| formula | symmetry | system | functional | remark | result | expt. |
|---|---|---|---|---|---|---|
| yttrium niobate | #65 | - | PBEsol | - | v_t (polycrystal) 3.862 km s⁻¹; Debye characteristic temperature from elastic data 546.1 K | - |
| molybdenum monoarsenide | #194 | - | optB88-vdW | - | cell volume per atom 16.4 Å³/atom | - |
| ordered PbS₀.₂Se₀.₂Te₀.₆ | #107 | [001] axis strained uniaxially by +1.6% | LDA | - | calculated minimum direct band gap 0.422 eV | - |
| alpha-quartz SiO2 | P3221 | +1% biaxial strain in the (0001) plane, other dimensions held | non-SCC DFTB (tight binding) | - | strain energy 0.573 meV atom⁻¹; direction-averaged in-plane stress σ_ip (positive for tension) 0.732 GPa | - |
| HgNi₂As₂O₈ | #70 | - | PBE+U | - | net spin moment 0.00 μB/atom | - |
| ordered Hf₀.₅Ti₀.₅TaSi₄ | #6 | -2.4% (001) biaxial strain | PET-OMAD-S (machine-learned potential) | - | cell volume per atom 14.4 Å³/atom | - |
| ordered Mg₀.₈Hg₀.₂Te | #44 | - | PBE | - | softest optical mode frequency at q = 0 (negative if unstable) 23.77 cm⁻¹; average high-frequency dielectric constant 6.706; long-wavelength refractive index n_∞ averaged over polarisation directions 2.590 | - |
| PtSn₄ | #68 | - | PET-MAD-S 1.6 (machine-learned potential) | - | formation energy -0.22 eV/atom | - |
| Pb₂HfSnO₆ | #123 | - | r2SCAN | - | average electron effective mass 0.31 m₀ | - |
| 2H-silicon carbide | - | +3% (0001) biaxial strain | PBE | - | softest optical mode frequency at q = 0 (negative if unstable) 257.2 cm⁻¹; average high-frequency dielectric constant 7.210 | unstrained SiC (P63mc): electronic permittivity = 6.84 (along c, long-wavelength limit of Cauchy fit to measured indices) |
| TiTaSiGe | Pmmm | -2% biaxial strain in the (001) plane | MACE-MPA-0 (machine-learned potential) | - | cell volume per atom 15.7 Å³/atom | - |
| ordered Sn₀.₅Ge₀.₅Te | #166 | -0.8% (0001) biaxial strain | PET-OMat-S (machine-learned potential) | - | cell volume per atom 29.7 Å³/atom | - |
| InSbSeTe₂ | - | 2D slab | optB88-vdW | - | formation energy -0.19 eV/atom | - |
| ordered CsIn₀.₅Al₀.₅H₃ | #225 | - | PBEsol | - | a-axis lattice constant 8.645 Å; mass per unit volume 4.252 g/cm3; average nearest-neighbour interatomic distance 2.125 Å | - |
| La₂FeAlO₆ | #225 | - | PBE | doubtful: so small a gap may close between the k-points | calculated electronic band gap 0.03 eV | - |
| Al2Se3 | R3 | +1.5% biaxial strain in the (0001) plane | r2SCAN | - | out-of-plane strain normal to (0001) -0.732 % | - |